BaZn [Pm-3m] was studied in r2SCAN (remark: without LO-TO splitting), where its highest optical phonon frequency at Γ equals 100 cm^-1.

Within r2SCAN, WHf₂CaO₈ [Cmmm] (remark: without LO-TO splitting) is found to have a highest optical phonon frequency at Γ of 879 cm^-1.

Within r2SCAN, Sr2Ag2TeSF2 [P4mm] (remark: without LO-TO splitting) is found to have a highest optical phonon frequency at Γ of 295 cm^-1.

Within r2SCAN+rVV10, SnCa₂Se₃ [Immm] (remark: has imaginary modes; without LO-TO splitting) is found to have a highest optical phonon frequency at Γ of 206 cm^-1.

Within r2SCAN, Mg₂CaSr₃Ba₂Si₄O₁₆ [Pm] (remark: has imaginary modes; without LO-TO splitting) is found to have a highest optical phonon frequency at Γ of 1020 cm^-1.

Within r2SCAN, cubic zirconium tungstate [P2₁3] (remark: without LO-TO splitting) is found to have a highest optical phonon frequency at Γ of 1036 cm^-1. In experiments on it, the highest zone-centre phonon is 1030 cm⁻¹ (powder, 298 K, Raman).

CdCl₂ (cadmium(II) chloride) [R-3m] was studied in r2SCAN+rVV10 (remark: without LO-TO splitting), where its highest optical phonon frequency at Γ equals 233 cm^-1.

Within r2SCAN, Ag2GeO3 [P212121] (remark: without LO-TO splitting) is found to have a highest optical phonon frequency at Γ of 810 cm^-1.